magnesium cadmium zinc telluride MgCd2ZnTe4 (space group I-4), (001) biaxial strain, ε = -1%
functional: PET-OMat-S (machine-learned potential)
cell volume per atom: 34 Å³/atom

BiCuSeO (space group P4/nmm), pressurized to 16 GPa
functional: r²SCAN
cell volume per atom: 15 Å³/atom

lutetium scandium manganese oxide LuScMn4O8 (space group C2/m)
functional: PBEsol
remark: not the ground state
cell volume per atom: 12 Å³/atom

ordered CdS0.5Se0.5 (space group R-3m)
functional: PET-MAD-S 1.6 (machine-learned potential)
cell volume per atom: 22 Å³/atom

barium lead tin selenide BaPbSn2Se6 (space group P4/mmm)
functional: PET-OMat-S (machine-learned potential)
cell volume per atom: 30 Å³/atom

Rb4Ca3CdCl12 (space group Im-3m)
functional: LDA
cell volume per atom: 28 Å³/atom

spinel In2CdSe4 (space group Fd-3m)
functional: PBEsol
cell volume per atom: 26 Å³/atom

trigonal tellurium (space group P3_121), (0001) biaxial strain, ε = +1%
functional: r²SCAN
cell volume per atom: 37 Å³/atom
lab value: unstrained Te (P3221): volume 33.77 Å³/atom (diffraction)

AlB2-type holmium diboride, (0001) biaxial strain, ε = -2%
functional: PBE+U
cell volume per atom: 12 Å³/atom
lab value: unstrained HoB2 (P6/mmm): volume 11.85 Å³/atom (diffraction)

magnesium zinc oxide Mg5ZnO6 (space group Cmmm), pressurized to 5 GPa
functional: r²SCAN
cell volume per atom: 9 Å³/atom

zinc tin trioxide (ZnSnO3) (space group R3c)
functional: PBEsol
cell volume per atom: 12 Å³/atom

cobalt platinum nickel silicide CoPt2NiSi4 (space group Pm), (010) biaxial strain, ε = -2%
functional: r²SCAN
cell volume per atom: 13 Å³/atom

Si3C2Ge (space group P3m1)
functional: PET-MAD-S 1.6 (machine-learned potential)
cell volume per atom: 13 Å³/atom

CuAu-ordered InGaP2 (space group P-4m2)
functional: PBE
cell volume per atom: 24 Å³/atom

ordered Ge0.5Si2.5N4 (space group I-4)
functional: GFN1-xTB (tight binding)
cell volume per atom: 11 Å³/atom

RuAl2 intermetallic (space group I4/mmm), +1% [100] uniaxial strain
functional: SCAN
cell volume per atom: 14 Å³/atom